DFT results

r2SCAN run on ordered Mg0.5Zn0.5S (space group P-4m2, #115) finished: mean atomic volume = 21.1 Å^3/atom
r2SCAN run on RbNbO3 (space group R3m) finished: mean atomic volume = 13.7 Å^3/atom [measured: RbNbO3 (P-1): volume = 17.27 Å³/atom (diffraction)]
r2SCAN run on ordered Mg0.75Zn0.25O (space group I4/mmm, #139) finished: mean atomic volume = 9.4 Å^3/atom
r2SCAN run on KPdF3 (space group R-3c, #167) finished: mean atomic volume = 15.3 Å^3/atom
r2SCAN run on ordered GaAs0.75P0.25 (space group P-43m, #215) finished: mean atomic volume = 22.1 Å^3/atom
r2SCAN run on beta-Ga2O3 (space group C2/m) finished: mean atomic volume = 10.5 Å^3/atom [measured: volume = 10.44 Å³/atom (273 K, diffraction)]
r2SCAN run on ordered Mg0.5Zn0.5O (space group P3m1, #156) finished: mean atomic volume = 11.8 Å^3/atom
r2SCAN run on cubic perovskite LiEuH3 finished: mean atomic volume = 10.3 Å^3/atom [measured: volume = 10.87 Å³/atom (diffraction)]
r2SCAN run on AlN (space group F-43m) finished: mean atomic volume = 10.4 Å^3/atom [measured: AlN (P63mc): volume = 10.43 Å³/atom (diffraction)]
r2SCAN run on CuPt-ordered In0.5Ga0.5P (space group R3m, #160) finished: mean atomic volume = 23.0 Å^3/atom
r2SCAN run on cubic perovskite KNiF3 finished: mean atomic volume = 12.9 Å^3/atom
r2SCAN+rVV10 run on PSCl2F (space group Pnma) finished: mean atomic volume = 24.6 Å^3/atom